DFT results

Formula	Symmetry	Case	Functional	Remark	Result	expt.
Sn$_{6}$GeSi$_{5}$	P3m1	-	r²SCAN	-	a 4.236 Å; unit-cell parameter c 21.14 Å; calculated density 4.678 g/cm^3; nearest-neighbor distance averaged over all atoms 2.542 Å	-
WMn$_{2}$AlB$_{4}$	Pmmm	-	RPA@PBEsol	doubtful: it includes the strain energy of another functional's geometry	formation energy -0.33 eV per atom	-
Hf$_{4}$ZrSSe$_{9}$	P3m1	-	HSE06+D3(BJ)	-	electron effective mass 0.54 m_0	-
HfPtIn$_{5}$	P4/mmm	-	HSE	-	theoretical VBM–CBM gap 0.00 eV	-
InAl$_{2}$N$_{2}$Sb	Cm	-	r²SCAN+SOC	-	mean density of states in a window of roughly ±0.2 eV centred on E$_{F}$ 0.181 states/eV per atom	-
WSn$_{2}$S$_{4}$Se$_{2}$	P$\bar{1}$	P$\bar{1}$-ordered	PET-OMat-S (machine-learned potential)	doubtful: it includes the strain energy of another functional's geometry	formation energy -0.37 eV per atom	-
Ti$_{3}$N$_{2}$O	C2/m	-	TM	doubtful: it includes the strain energy of another functional's geometry	formation energy -2.11 eV per atom	-
Zn$_{2}$MnPN$_{4}$	Amm2	-	GGA-PBEsol	-	average volume per atom 10.5 Å3/atom	-
CuAl$_{6}$Sb$_{2}$	P$\bar{6}$2m	-	r²SCAN	-	average volume per atom 19.3 Å3/atom	-
K$_{2}$ZrTaO$_{6}$	Fm$\bar{3}$m	-	HSE	-	theoretical VBM–CBM gap 0.00 eV	-
Zn$_{6}$Sn	R$\bar{3}$m	-	optB88-vdW	doubtful: it includes the strain energy of another functional's geometry	formation energy 0.10 eV per atom	-
Mn	P63/mmc	at 10 GPa	MEAM (force field)	-	average volume per atom 11.7 Å3/atom	Mn (I-43m) at ambient pressure: volume 12.21 Å³/atom (298 K, diffraction)
Ga2AlN2P	P63mc	-	MVS	-	mean density of states in a window of roughly ±0.4 eV centred on E$_{F}$ 0.044 states/eV per atom	-
CO2	P42/mnm	at 1.5 GPa	LC-ωPBE	-	theoretical VBM–CBM gap 14.21 eV	-
Mn$_{2}$Pd$_{3}$Al	P4mm	ferromagnetically ordered	MS-PBEl	-	mean density of states in a window of roughly ±0.4 eV centred on E$_{F}$ 0.486 states/eV per atom; spin polarization near E$_{F}$ -21.43 %; maximum spin magnetic moment on a single atom 3.961 μ_B	-
TaIr$_{2}$Co	Amm2	fixed MoIr$_{2}$Co cell	HSE	-	theoretical VBM–CBM gap 0.00 eV	-
rutile WO$_{2}$	-	under 4.5 GPa	OFR2	-	mean density of states in a window of roughly ±0.2 eV centred on E$_{F}$ 0.289 states/eV per atom	-
Sr2CoZnO2S2	P3m1	-	r²SCAN	-	maximum spin magnetic moment on a single atom 2.488 μ_B	-
PuGa	I4/mmm	-	r²SCAN	doubtful: it relaxed to a cell whose proportions differ from the given one's by over 8%	average volume per atom 22.0 Å3/atom	-
C$_{16}$H$_{10}$ZnN$_{4}$O$_{2}$	P$\bar{1}$	-	r²SCAN+D3(BJ)	-	direction-averaged hole mass m$_{h}$ (harmonic mean) 2.325 m_0	-
TiRuAl5	P4/mmm	-	HSE	-	theoretical VBM–CBM gap 0.00 eV	-
full-Heusler CrCo$_{2}$Ge	-	ε$_{biax}$ = -4.5% in the (110) plane	DFT-LDA	-	average volume per atom 10.5 Å3/atom	-
C$_{11}$H$_{6}$ClO$_{3}$P	P$\bar{1}$	under 3 GPa	PET-MAD-S 1.6+D3(BJ) (machine-learned potential)	without LO-TO splitting	highest Γ-point phonon frequency 3284 1/cm	-
WPd$_{5}$Te	P4/mmm	-	r²SCAN	-	average volume per atom 17.4 Å3/atom	-
ordered Sn$_{0.6}$Si$_{0.1}$Ge$_{0.3}$	Imm2	under 0.5 GPa	HSE	-	theoretical VBM–CBM gap 0.00 eV	-
La$_{6}$UO$_{12}$	R$\bar{3}$	ε$_{biax}$ = +0.5% in the (0001) plane	HSE	-	theoretical VBM–CBM gap 3.73 eV	-
ordered Ga$_{0.5}$Al$_{0.5}$Se	P$\bar{6}$m2	ε$_{biax}$ = -3% in the (0001) plane	PBEsol+D3(BJ)	-	electron effective mass 0.55 m_0	-
LaCoInGaBi	P1	-	PET-OMat-S (machine-learned potential)	-	formation energy -0.34 eV per atom	-
C$_{5}$H$_{4}$N$_{2}$O$_{3}$S$_{2}$	P$\bar{1}$	under 1 GPa	HISS	-	electron effective mass 2.24 m_0	-
Pb$_{2}$SnZnS$_{4}$	Pm	under 8 GPa	HSE	-	theoretical VBM–CBM gap 0.91 eV	-
FeCoPd$_{4}$Si$_{10}$	C2/m	-	GGA-PBEsol	-	formation energy -0.22 eV per atom	-
KHfTe$_{2}$	R3m	-	GGA-PBEsol	-	formation energy -0.88 eV per atom	-